[PW91] ordered LiNb0.5Ta0.5O3 (R3): theoretical smallest direct gap = 4.057 eV
[LDA] MnCoAgSn (F-43m), +0.8% uniaxial strain along [111]: theoretical band gap = 0.00 eV
[PBEsol] hcp silver (P63/mmc), -1.5% (0001) biaxial strain (remark: doubtful): energy relative to the unstrained cell = 5.407 meV/atom
[HSE06@PBE] Ga2AlP3 (I-4m2), +3% (001) biaxial strain: theoretical smallest direct gap = 2.011 eV
[PBEsol] Ni2Pt3Co2Pd (P4mm): net magnetic moment = 0.82 μB per atom
[r²SCAN+rVV10] Cr2OSBr2 (Pmm2): net magnetic moment = 1.00 μB per atom
[WC] niobium phosphide (NbP) (I41md), external pressure of 4 GPa: theoretical band gap = 0.00 eV [experiment: NbP (non-centrosymmetric tetragonal, I41md) at ambient pressure: band gap 0 eV (metallic, no gap)]
[LDA] SnHfO4 (Cmmm): theoretical band gap = 2.42 eV
[PBE+D3(BJ)] TaMoS4 (P-6m2), +1% biaxial strain in the (0001) plane: strain normal to the (0001) plane = -0.254 %
[PBEsol] Li8O3S (P-42m) (remark: without LO-TO splitting): highest zone-center phonon frequency = 769 cm⁻¹
[PBEsol] In2AlGaP3As (Cm): volume = 23.3 Å³ per atom
[MS2] CdSnSe2 (P4/mmm), uniaxial [001] strain of +1.2%: volume = 24.7 Å³ per atom
[PBE] In3La (Pm-3m): bulk modulus = 50 GPa
[MACE-MPA-0 (machine-learned potential)] AlIn5Cu3 (P3m1): volume = 20.9 Å³ per atom
[r2SCAN] hafnium germanate (HfGeO4) (P-4m2) (remark: doubtful: it includes the strain energy of another functional's geometry): formation energy = -2.60 eV per atom
[MACE-MPA-0 (machine-learned potential)] Ni4CoSi10 (Immm), uniaxial [001] strain of +2%: volume = 13.4 Å³ per atom
[MACE-MPA-0 (machine-learned potential)] L12 PtFe3: formation energy = -0.07 eV per atom
[PET-MAD-S 1.6+D3(BJ) (machine-learned potential)] Hf3S4Se2 (P-3m1), P-3m1 order with 17% unlike pairs: volume = 23.2 Å³ per atom
[PBEsol] geikielite (MgTiO3) (R-3), at 2.5 GPa: volume = 10.1 Å³ per atom [experiment: MgTiO3 (R-3) at ambient pressure: volume 10.25 Å³/atom (diffraction)]
[MACE-MPA-0 (machine-learned potential)] AlTi6SiC4 (P-6m2), +1% (0001) biaxial strain: volume = 12.5 Å³ per atom
[LDA] GaP (F-43m), on the lattice of InP: shear modulus (Hill average) = 37.87 GPa, Young's modulus (Hill average) = 73.20 GPa, elastic constant C11 = 67.58 GPa, elastic constant C12 = 0.52 GPa, elastic constant C44 = 41.07 GPa, Poisson's ratio (Hill average) = -0.033 [experiment: unstrained GaP (zincblende, F-43m): shear modulus 58 GPa (isotropic polycrystal average), Young's modulus 142.9 GPa (isotropic polycrystal average), Poisson's ratio 0.307]
[SevenNet-l3i5 (machine-learned potential)] cupric oxide (CuO) (P63/mmc), external pressure of 2.5 GPa (remark: doubtful: it relaxed to a cell whose proportions differ from the given one's by over 8%): volume = 13.1 Å³ per atom [experiment: CuO (C2/c) at ambient pressure: volume 10.11 Å³/atom (diffraction)]
[PBE] ordered Ta0.5Nb0.5C (Pmm2): density of states within about 0.4 eV of the Fermi level = 0.765 states/eV per atom, energy relative to the P-6m2 order with 25% unlike pairs = 0.373 meV/atom
[PBEsol] SnSi3 (P-4m2) (remark: doubtful: the gap is so narrow that the bands may be crossed or inverted): theoretical band gap = 0.10 eV
[Tersoff (force field)] Ge5Si (Imm2), -0.5% (001) biaxial strain (remark: without LO-TO splitting): highest zone-center phonon frequency = 429 cm⁻¹
[PBE] Ti6ZrN7 (R-3m), external pressure of 5 GPa: density of states within about 0.4 eV of the Fermi level = 0.410 states/eV per atom
[LDA] InGaAlAs3 (P3m1): bulk modulus = 68 GPa
[PBE+D3(BJ)] AlB7N8 (Cm): formation energy = -1.13 eV per atom
[PBE] FeCsS2 (Immm) (remark: doubtful: it relaxed to a cell whose proportions differ from the given one's by over 8%): volume = 29.8 Å³ per atom [experiment: volume 28.79 Å³/atom (diffraction)]
[PBE+D3(BJ)] hafnium ditelluride (HfTe2) (P-3m1), +1% (0001) biaxial strain: density of states within about 0.2 eV of the Fermi level = 0.278 states/eV per atom, mean Fermi velocity = 4.769 10⁵ m/s, energy relative to the unstrained cell = 1.539 meV/atom, mean in-plane stress, positive in tension = 0.835 GPa
[HSE06] CuPt-ordered In2PAs (R3m): theoretical smallest direct gap = 0.808 eV
[MACE-MPA-0 (machine-learned potential)] ordered K0.5Li0.5Ta0.5Nb0.5O3 (C2) (remark: without LO-TO splitting): highest zone-center phonon frequency = 748 cm⁻¹